Compound & Space group & Case & experiment & Functional & Remark & Calculated band-gap energy [eV] \\
\hline
Cr₂Sr₃O₈ & R3̄m, no. 166 & - & - & GGA-PBEsol & - & 0.00 \\
SnCdTl₂Se₄ & I4̄2m, no. 121 & - & band gap 1.39 eV (optical) & LAK & - & 1.47 \\
zinc phosphorus trisulfide (Zn₂P₂S₆) & C2/m, no. 12 & - & optical gap 3.4 eV & SCAN & - & 2.51 \\
SnGa₂GeS₆ & Fdd2, no. 43 & - & - & HSE06, corrected for spin-orbit coupling & - & 2.08 \\
EuLiPSe₄ & Ama2, no. 40 & structure relaxed with r2SCAN+rVV10 & optical gap 2.0 eV (at an unstated temperature) & r²SCANh & - & 0.79 \\
trigonal tellurium & - & structure relaxed with r2SCAN+rVV10 & band gap 0.32 eV (hexagonal, electrical conductivity) & G0W0 from PBE & - & 0.40 \\
SnCdNa₂S₄ & C2, no. 5 & - & - & r²SCAN+D4 & - & 2.46 \\
AsSeI & P2₁/c, no. 14 & structure relaxed with r2SCAN+rVV10 & - & LC-ωPBE & - & 6.56 \\
TiCu₂Rb₂S₄ & P4₂/mcm, no. 132 & single point on the r2SCAN geometry & optical gap 2.19 eV (at an unstated temperature, from optical measurements) & DD-RSH-CAM with spin-orbit coupling & - & 3.59 \\
bixbyite indium oxide & Ia3̄, no. 206 & - & band gap 2.8 eV (cubic) & LAK & - & 1.73 \\
cubic cesium tin chloride & Pm3̄m, no. 221 & - & optical gap 2.83 eV (at room temperature, by diffuse reflectance, on a powder) & GGA-PBE & - & 1.01 \\
scheelite hafnium germanate & - & - & - & optB86b-vdW & - & 4.18 \\
Hg₃Tl₂Se₄ & C2/c, no. 15 & structure relaxed with r2SCAN+rVV10 & optical gap 1.57 eV (at an unstated temperature) & LC-ωPBE & - & 6.11 \\
CsGdZnTe3 & Cmcm & - & band gap 2.12 eV (orthorhombic, approximate) & HSE & - & 2.21 \\
cesium tin(IV) iodide double perovskite & - & structure relaxed with r2SCAN+rVV10 & - & HISS & - & 1.02 \\
chalcopyrite CuInS2 & I-42d & - & band gap 1.53 eV (bulk) & r²SCANh & - & 1.09 \\
6H-ZnBa₃Sb₂O₉ & - & - & - & HSE06+D3 & - & 4.51 \\
BiVO2(SeO3)2 & P21/c & - & - & r²SCAN0 & - & 4.63 \\
tetragonal scheelite BiVO4 & I41/a & - & - & r²SCAN0 & - & 4.34 \\
AuCdCsS₂ & Cmme, no. 67 & structure relaxed with r2SCAN+rVV10 & AuCdCsS2 (orthorhombic): band gap 3.06 eV & HSE & - & 3.09 \\
lacunar spinel Mo₄GaS₈ & F4̄3m, no. 216 & single point on the r2SCAN geometry & - & PBEsol with its own U and V & - & 0.87 \\
spinel CdIn2O4 & Fd-3m & on the r2SCAN structure & - & evGW0 & - & 2.89 \\
PbFe12O19 & P63/mmc & - & band gap 2.3 eV & GGA-PBE & - & 0.00 \\
sillenite bismuth silicon oxide & - & - & band gap 3.4 eV (80 K, photocurrent excitation) & HSE & - & 3.67 \\
beryllium bromide (BeBr₂) & Ibam, no. 72 & - & - & B3LYP & it relaxed far from the starting structure & 6.91 \\
L21 TiRu₂Ge & - & - & - & vdW-DF2 & - & 0.00 \\
GdNO₅H₂ & P2₁, no. 4 & structure relaxed with r2SCAN+rVV10 & - & CAM-B3LYP & - & 8.87 \\
HgIn2S4 & Fd-3m & on the r2SCAN structure & band gap 1.67 eV (10 K, optical transmission) & HISS & - & 1.94 \\
NaGe₃P₃ & Pmc2₁, no. 26 & - & optical gap 2.06 eV (at an unstated temperature, by diffuse reflectance) & BLYP & - & 1.17 \\
Sc₂CdS₄ & Fd3̄m, no. 227 & single point on the r2SCAN geometry & optical gap 2.3 eV (spinel, optical absorption) & r²SCAN0 & - & 2.93 \\
monoclinic nickel diphosphide & C2/c, no. 15 & single point on the r2SCAN geometry & optical gap 0.73 eV (298 K) & CAM-B3LYP & - & 3.63 \\
dysprosium gallium garnet (Dy₃Ga₅O₁₂) & - & - & - & HSE & 4f levels left out & 5.29 \\